Simulation summary

Formula & Symmetry & Case & experiment & Functional & Remark & Result \\
\hline
B4CS4 & I-4 & - & - & hybrid DFT (HSE06) & - & calculated electronic band gap 2.8 eV \\
Ni$_{3}$RbO$_{6}$ & Cmcm, orthorhombic & - & - & hybrid DFT (HSE06) & - & calculated smallest valence-to-conduction band separation at the same k-point 2.30 eV \\
Ir$_{3}$GdB$_{2}$ & P6/mmm, hexagonal & - & - & DFT (r2SCAN) & the magnetic order is undecided & largest atomic magnetic moment 7.18 μB; volume magnetization μ$_{0M}$ 1.06 T; magnitude of the spin polarisation of the Fermi-level density of states 10 %; ferromagnetic stabilization energy relative to the lowest competing magnetic order 2 meV per magnetic atom \\
TiGeTeSe$_{2}$ & Pnma, orthorhombic & - & - & r2SCAN+D4 & - & heat of formation -0.8 eV per atom \\
CsCoO2 & I-42d & - & - & r2SCAN linear response & - & magnon band width W$_{mag}$ (linear-response method) 131 meV; linear-response Curie–Weiss temperature Θ$_{CW}$ -694 K; spin-wave speed c from linear-response exchange parameters 46.0 km/s; mean-field Néel temperature T_N from linear-response theory 855 K \\
LaInB$_{2}$O$_{6}$ & R$\bar{3}$, rhombohedral & - & - & r2SCAN+U & - & heat of formation -2.9 eV per atom \\
BeLiBO$_{3}$ & P$\bar{6}$c2, hexagonal & - & BeLiBO3 (P-1): volume 8.54 Å³/atom (293 K, diffraction) & DFT (r2SCAN) & - & mean atomic volume 8 A^3/atom \\
hexagonal NbSi$_{2}$ & - & - & density 5.7 g/cm³ (hexagonal, 298 K) & DFT (PBE) & - & crystal density 5.60 g/cm^3; energy above the convex hull of competing phases -190 meV/atom; energy of cohesion 5.93 eV per atom; density of states at the Fermi energy 0.39 per eV per atom \\
WNiLa$_{2}$O$_{6}$ & P2$_{1}$/c, monoclinic & - & - & DFT (r2SCAN) & - & mean atomic volume 13 A^3/atom \\
TaTl$_{3}$Se$_{4}$ & P$\bar{4}$3m, cubic & - & - & HSEsol & - & magnetic moment 0.0 μ_B/atom \\
LaZrF7 & Cmcm & - & - & PBE0 & - & calculated smallest valence-to-conduction band separation at the same k-point 8.95 eV; crystal density 3.38 g/cm^3; energy above the convex hull of competing phases 56 meV/atom \\
InCl & Cmcm, orthorhombic & gap: HSE06, wavelength: 450, thickness: 500 & - & r2SCAN+rVV10 with independent particles and HSE06's gap, at long wavelengths & - & long-wavelength refractive index (IPA) 2.53; Δn(ω→0) in the IPA 0.281 \\
CoAlF6 & R-3 & no spin & - & r2SCAN+U & - & heat of formation -2.9 eV per atom \\
LaCrOS2 & Pnma & - & - & r2SCAN+rVV10 & - & heat of formation -2.3 eV per atom \\
K3Ni2F7 & I4/mmm & - & - & r2SCAN+U & - & largest atomic magnetic moment 1.73 μB; volume magnetization μ$_{0M}$ 0.00 T; ferromagnetic stabilization energy relative to the lowest competing magnetic order -60 meV per magnetic atom \\
Cu$_{2}$CsBr$_{3}$ & Cmcm, orthorhombic & - & optical gap 3.89 eV (powder, photoluminescence excitation peak at room temperature) & hybrid DFT (HSE06) & - & calculated smallest valence-to-conduction band separation at the same k-point 3.10 eV \\
RbV2HTe2 & P4/mmm & - & - & r2SCAN+rVV10 & - & shear modulus 28.8 GPa \\
MgSrSbF & P4/nmm, tetragonal & - & - & DFT (r2SCAN) & - & crystal density 4.45 g/cm^3; energy above the convex hull of competing phases 24 meV/atom; energy of cohesion 3.89 eV per atom \\
ullmannite-type IrSbSe & - & - & - & DFT (r2SCAN) & - & heat of formation -0.5 eV per atom \\
Cs3Bi2Cl9 & R3m & - & - & r2SCAN+rVV10 & - & magnetic moment 0.0 μ_B/atom \\
Pb$_{4}$PdBa$_{5}$ & P$\bar{1}$, triclinic & - & - & DFT (r2SCAN) & - & heat of formation -0.7 eV per atom \\
ordered Ta$_{0.5}$Nb$_{0.5}$S$_{2}$ & P$\bar{6}$m2, hexagonal & - & - & r2SCAN+rVV10 & - & calculated electronic band gap 0.0 eV \\
Co$_{2}$B$_{2}$O$_{5}$ & C2, monoclinic & - & - & DFT (r2SCAN) & - & magnetic moment 0.0 μ_B/atom \\
Na2MgGeO4 & Pc & - & - & DFT (r2SCAN) & - & magnetic moment 0.0 μ_B/atom \\